Computed values

Task: estimate the HSE result for TiMo [Pm-3m, #221] (remark: without LO-TO splitting).
Answer: top optical phonon 247 cm-1

Task: estimate the r²SCAN result for CoMnTa4 [I422, #97] (remark: without LO-TO splitting).
Answer: top optical phonon 321 cm-1

Task: estimate the GGA-PBEsol result for BeSrSbH [P3m1, #156] (uniaxial [0001] strain of +3%, laterally clamped) (remark: without LO-TO splitting).
Answer: top optical phonon 1435 cm-1

Task: estimate the HSE03 result for C54 titanium digermanide [Fddd, #70] ((001) biaxial strain, ε = +1%) (remark: without LO-TO splitting).
Answer: top optical phonon 317 cm-1

Task: estimate the SevenNet-0 (machine-learned potential) result for BiCdCs [P4/nmm, #129] (under +1.8% shear between [100] and [001]) (remark: doubtful: it relaxed to a cell whose proportions differ from the given one's by over 8%; without LO-TO splitting).
Answer: top optical phonon 100 cm-1

Q: What does PET-MAD-S 1.6 (machine-learned potential) give for NiCu2In4 [R-3m] (+3% biaxial strain in the (0001) plane) (remark: without LO-TO splitting)?
A: The top optical phonon is 243 cm-1.

Q: What does PET-OMat-S (machine-learned potential) give for ordered PbSe0.5Te0.5 [R-3m, #166] (remark: without LO-TO splitting)?
A: The top optical phonon is 134 cm-1.

Task: estimate the GGA-PBEsol result for cadmium diarsenide (CdAs2) [I4_122, #98] (remark: without LO-TO splitting).
Answer: top optical phonon 252 cm-1

Q: What does PET-OMAD-S (machine-learned potential) give for Ti2ZrN3 [P-6m2, #187] (remark: without LO-TO splitting)?
A: The top optical phonon is 697 cm-1.

Task: estimate the HISS result for HfGeS2 [R-3m] (remark: without LO-TO splitting).
Answer: top optical phonon 367 cm-1

Task: estimate the PET-OMat-S (machine-learned potential) result for SnCaSr [F-43m, #216] (remark: without LO-TO splitting).
Answer: top optical phonon 141 cm-1

Task: estimate the GGA-PBEsol result for Al2GaAs3 [I-4m2, #119] ((110) biaxial strain, ε = -2.4%) (remark: without LO-TO splitting).
Answer: top optical phonon 388 cm-1

Q: What does GGA-PBEsol give for ordered Ga0.8Al0.2P0.6Sb0.4 [R3m, #160] (remark: without LO-TO splitting)?
A: The top optical phonon is 429 cm-1.

Q: What does GGA-PBEsol give for ordered Rh2Ga0.5Al0.5Sn [Pmmm, #47] (lattice fixed to that of Co4GaAlSn2) (remark: without LO-TO splitting)?
A: The top optical phonon is 360 cm-1.

Q: What does r²SCAN give for ordered BaZn2Al0.5Ga0.5In [Amm2, #38] (remark: without LO-TO splitting)?
A: The top optical phonon is 215 cm-1.

Task: estimate the HSE result for Cu3Li [Pm-3m, #221] (remark: without LO-TO splitting).
Answer: top optical phonon 394 cm-1

Q: What does GGA-PBEsol give for hafnium digermanide (HfGe2) [Cmcm, #63] ((001) biaxial strain, ε = -0.75%) (remark: without LO-TO splitting)?
A: The top optical phonon is 242 cm-1.

Task: estimate the PET-MAD-S 1.6 (machine-learned potential) result for ScCsTe2 [P6_3/mmc, #194] (remark: without LO-TO splitting).
Answer: top optical phonon 251 cm-1

Task: estimate the PET-OMat-S (machine-learned potential) result for MoSrAsO6 [P312, #149] (remark: without LO-TO splitting).
Answer: top optical phonon 703 cm-1

Q: What does GGA-PBEsol give for Al2Ga3BP6 [Pmm2] (remark: without LO-TO splitting)?
A: The top optical phonon is 622 cm-1.

Q: What does r²SCAN give for CaSr2O3 [P-3m1, #164] ((0001) biaxial strain, ε = +1%) (remark: without LO-TO splitting)?
A: The top optical phonon is 469 cm-1.

Task: estimate the GGA-PBEsol result for orthorhombic lanthanum orthotantalate ((010) biaxial strain, ε = -3.6%) (remark: without LO-TO splitting).
Answer: top optical phonon 838 cm-1
Experiment gives unstrained LaTaO4 (P21/c) a highest zone-centre phonon of 832 cm⁻¹ (polycrystal, 97.5% dense, infrared reflectivity fit).

Task: estimate the SevenNet-l3i5 (machine-learned potential) result for SnZn2AuCa [I4mm, #107] (remark: without LO-TO splitting).
Answer: top optical phonon 151 cm-1

Task: estimate the PET-MAD-S 1.6 (machine-learned potential) result for AgCsFr2F6 [Fm-3m, #225] (remark: without LO-TO splitting).
Answer: top optical phonon 446 cm-1